Simulation summary

Calculations on K5Ag6TbCu2F32 in P2 with HSE06 hybrid DFT yield a formation enthalpy of -1.85 eV atom⁻¹.
Calculations on the (301) facet of cadmium polonide (CdPo) in Pnnm with r2SCAN meta-GGA yield a surface energy per unit area of 0.17 J/m^2.
With r2SCAN meta-GGA, we obtain for ScAsS in Cmcm a formation enthalpy of -1.44 eV atom⁻¹.
With r2SCAN+D4, we obtain for Sb$_2$SeBr in R$\bar{3}$m a formation enthalpy of -0.32 eV atom⁻¹.
Calculations on Na$_4$CuO$_3$ in Cm (start: HSE06) with DFT (HSE06) yield an E$_g$ (HSE06 starting point for G₀W₀) of 2.77 eV.
Calculations on Ba$_5$Mn$_2$Cu$_2$Al$_2$As$_6$Te$_2$ in I$\bar{4}$m2 with r2SCAN meta-GGA yield a highest magnetic moment on any atom of 3.91 μ_B, a spontaneous magnetization of 0.00 T and an energetic preference for ferromagnetism over the lowest-lying alternative ordering of -471 meV per magnetic atom.
With r2SCAN+rVV10, we obtain for LaCuSiTe4 in Ama2 (no spin) a formation enthalpy of -0.71 eV atom⁻¹.
Calculations on BaSr3Pt3Au2 in Cmcm with r2SCAN meta-GGA yield a ρ of 9.37 g/cm³, an atomization energy per atom of 4.30 eV atom⁻¹ and a density of states at the Fermi level of 0.338 per eV per atom.
With r2SCAN+U, we obtain for LiV$_2$O$_2$F$_2$ in I4$_1$md a formation enthalpy of -2.65 eV atom⁻¹.
Calculations on LiFe3Hf2V2O12 in R3 with r2SCAN+U yield a volume per atom of 10.8 Å3/atom.
With r2SCAN meta-GGA, we obtain for MgSiO3 in C2/c a volume per atom of 11.5 Å3/atom. In the lab, MgSiO3 (Pbca) shows a volume of 10.41 Å³/atom (diffraction).
Calculations on Be2GeON2 in C2 with r2SCAN meta-GGA yield a net magnetic moment μ of 0.00 μB/atom.
Calculations on CoSnGe in Pc with r2SCAN meta-GGA yield a net magnetic moment μ of 0.00 μB/atom.
With r2SCAN meta-GGA, we obtain for SrMn$_2$ScAsO$_3$ in I4mm a ρ of 5.02 g/cm³, a decomposition energy ΔE$_d$ (compound minus competing phases) of 81 meV per atom and an atomization energy per atom of 5.26 eV atom⁻¹.
With r2SCAN meta-GGA, we obtain for the (100) surface of CoFeTe2 in Pc a surface energy per unit area of 0.04 J/m^2.
With HSE06 hybrid DFT, we obtain for monoclinic NaScGe₂S₆ in C2/c, #15 a calculated E$_g$ (direct) of 2.56 eV.